We ran PET-MAD-S 1.6+D3(BJ) (machine-learned potential) on Li$_3$PSe$_4$ [Pmn2$_1$, #31] ((010) plane strained biaxially by -1.6%) and found that its volume is 22.1 Å³/atom. We ran SevenNet-0 (machine-learned potential) on intermetallic Mo$_4$Co$_2$NiPt [Pmm2, #25] and found that its formation energy is -0.10 eV/atom. When lutetium aluminum chloride (LuAlCl$_6$) [C2, #5] is calculated with PET-OMAD-S+D3(BJ) (machine-learned potential) (remark: without LO-TO splitting), the highest zone-center phonon is 368 cm-1. When intermetallic Ti$_4$NiAu$_3$ [P4/mmm, #123] is calculated with PBEsol, the volume is 15.5 Å³/atom. When palladium vanadium sulfide (PdV$_2$S$_6$) [C2/m, #12] is calculated with rev-vdW-DF2, the formation energy is -0.76 eV/atom. We ran HSE06 on niobium tin platinum sulfide (NbSnPtS$_6$) [P3m1, #156] and found that its computed band gap is 0.00 eV. We ran PBEsol on magnesium molybdenum sulfide (MgMo$_5$S$_8$) [F$\bar{4}$3m, #216] and found that its bulk modulus is 136 GPa. We ran AM05 on TiGa2 [Cmmm] (-2.4% uniaxial strain along [010]) and found that its computed band gap is 0.00 eV. When nickel silicide (NiSi) [Pmmn, #59] is calculated with LDA (remark: doubtful: it includes the strain energy of another functional's geometry), the formation energy is -0.54 eV/atom. As measured, NiSi (Pnma) has a formation enthalpy of -86.3 kJ/mol, or -0.447 eV/atom. We ran MACE-MPA-0 (machine-learned potential) on intermetallic NiPd$_2$Fe [P4/mmm, #123] (+2% (001) biaxial strain, out-of-plane dimension fixed) and found that its energy relative to the unstrained cell is 12.39 meV/atom and its mean in-plane stress, positive in tension is 6.908 GPa. We ran HSE06@PBE on Ca2BiTaO6 [C2/m] and found that its computed band gap is 3.51 eV. We ran PET-OMAD-S (machine-learned potential) on Rb4KNaBi2 [P-6m2] and found that its formation energy is -0.36 eV/atom. When CsLaSn2O6 [P4/mmm] (-1.5% uniaxial strain along [001], other dimensions held) is calculated with PBE0@PBE, the computed smallest direct gap is 3.883 eV. When Ca10SeSTe8 [C222, #21] is calculated with PBEsol, the electron effective mass is 0.33 m_e. When intermetallic MgBi [P6$_3$/mmc, #194] (keeping the LiBi lattice) is calculated with vdW-DF-C09, the mean Fermi velocity is 8.433 10⁵ m/s. When intermetallic Mo$_4$Ru$_5$Al [P4/mmm, #123] is calculated with r2SCAN, the density of states within about 0.2 eV of the Fermi level is 0.931 states/eV per atom.